Q: What does r2SCAN give for the (12-32) surface of Sr7MgMn4Fe4O24 in R3m (remark: perhaps lowered by a distortion)?
A: The surface formation energy is 1.08 J/m².

Measurements on SiC (P63mc) find a band gap of 3.33 eV (optical).
Q: What does HSE06 give for wurtzite carborundum?
A: The computed electronic band gap is 3.16 eV.

Task: estimate the r2SCAN result for AlTiFe2 in Fm-3m.
Answer: incompressibility 194 GPa

Q: What does r2SCAN give for Ni6MnHf in Fm-3m?
A: The atomic volume is 11.9 A^3/atom.

Q: What does LDA give for the (100) surface of rock-salt LaSb in Fm-3m?
A: The surface formation energy is 0.64 J/m².

Task: estimate the r2SCAN result for Zr3Cs2Te6 in C2/m.
Answer: incompressibility 29 GPa

Q: What does r2SCAN give for Pb2Y4C in I4/mmm?
A: The net magnetic moment μ is 0.00 μ_B/atom.

Q: What does r2SCAN give for TiYSbO6 in P312?
A: The formation enthalpy is -2.84 eV/atom.

Task: estimate the r2SCAN result for the (121) surface plane of Ni5CaB2 in Immm (spin polarisation off).
Answer: WF 4.17 eV

Q: What does r2SCAN+rVV10 give for the (11-1) surface plane of Rb2SiS3 in C2/m?
A: The surface formation energy is 0.24 J/m².

Task: estimate the r2SCAN result for Cu4CaSi3 in P4/mmm.
Answer: incompressibility 111 GPa

Q: What does r2SCAN give for Co3Fe2Ge in P-3m1?
A: The atomic volume is 11.6 A^3/atom.

Q: What does r2SCAN give for GaMoTiC in P-3m1?
A: The mass per unit volume is 7.00 g/cm^3, the decomposition energy (negative if stable) is 68 meV per atom, the cohesive energy per atom is 5.71 eV/atom and the DOS(EF) is 0.27 per eV per atom.

Q: What does r2SCAN give for MgCs2Br4 in I4/mmm?
A: The formation enthalpy is -1.93 eV/atom.

Task: estimate the r2SCAN, averaged at 300 K, over all directions result for ordered Mg0.8Zn0.2O in C2/m.
Answer: average hole effective mass 1.80 m_e

Task: estimate the r2SCAN result for an isolated Cu solute atom in Ti4N5 in I4/m.
Answer: E_sol(Cu) 1.84 eV, solution energy of Cu referenced to its chemical potential at saturation 1.84 eV, change in crystal volume on incorporating a single copper impurity 4.0 Å³ and excess of the dissolution enthalpy at saturation over its element-referenced value 0.00 eV

Q: What does r2SCAN give for the (100) surface plane of Sc2LiO3 in Cmmm?
A: The ΔE_ads of undissociated H2 at the r²SCAN level is -0.13 eV.

Task: estimate the HSE06 result for SnHgCu2Se3S in Cm.
Answer: computed minimum vertical gap between the valence and conduction bands 0.41 eV and computed band-gap energy (incl. SOC) 0.36 eV

Task: estimate the r2SCAN result for AlRu6Ti5 in Immm.
Answer: formation enthalpy -0.86 eV/atom

Task: estimate the r2SCAN+rVV10 result for ordered CdTe0.2Se0.8 in R3m.
Answer: net magnetic moment μ 0.00 μ_B/atom

Q: What does r2SCAN+D4 give for hexagonal Bi2Ge2Te5 in P-3m1?
A: The atomic volume is 31.3 A^3/atom.

Q: What does HSE06 give for MnGa4O8 in C2/m?
A: The computed electronic band gap is 3.30 eV.

Task: estimate the r2SCAN+rVV10 result for Na2HgSiTe4 in I-42m.
Answer: computed minimum vertical gap between the valence and conduction bands 0.51 eV

Q: What does r2SCAN+rVV10 give for SnHgSe in P21/m?
A: The formation enthalpy is -0.25 eV/atom.